compound & space group & theory & volume [Å³/atom] & expt. \\
\hline
CdZnF4 & I41/a & r²SCAN & 12 & - \\
MgVRh2 & Fm-3m & r²SCAN & 14 & - \\
MgS2Br4 & P21212 & r2SCAN+rVV10 & 31 & - \\
SmMgSi & P-62m & r²SCAN & 22 & - \\
Zr2GaC & P63/mmc & r²SCAN & 17 & - \\
BaLaTi2O5N & Pmc21 & HSE06 & 12 & - \\
Mg2ZrIn4 & I4/mmm & r2SCAN+rVV10 & 24 & - \\
La5W2O12 & C2/m & r2SCAN+U & 15 & - \\
Al2TeO6 & P-31m & r²SCAN & 9 & - \\
Ba2Gd5Te7 & I4/mmm & r²SCAN & 34 & - \\
Ir3Pt19Cu2Si12 & P-42m & r²SCAN & 15 & - \\
InP6N11 & C2/m & r2SCAN+rVV10 & 10 & - \\
LaRu2Si & Cmcm & vdW-DF-cx & 19 & - \\
Ba4Nb12O19 & I4/mmm & r²SCAN & 14 & - \\
Tl3AsTe3 & P213 & r2SCAN+rVV10 & 33 & - \\
Ru3SeS5 & P21 & r²SCAN & 15 & - \\
Ca4La6IrPd39Al10 & Pmm2 & r²SCAN & 17 & - \\
Ti6TlB11 & Pmmn & r²SCAN & 10 & - \\
FeHfO3 & Pnma & r2SCAN+U & 12 & - \\
KV15F48 & P-1 & r2SCAN+U & 13 & - \\
Ba16CuAl6TaSb8S40 & Cm & HSEsol & 26 & - \\
Pd2Pt5Hg2Bi4Te2 & R-3m & r²SCAN & 23 & - \\
brucite Mg(OH)2 & P-3m1 & r2SCAN+rVV10 & 8 & volume = 8.20 Å³/atom (diffraction) \\
Hf8Ti24CuC20S16 & P3m1 & r²SCAN & 13 & - \\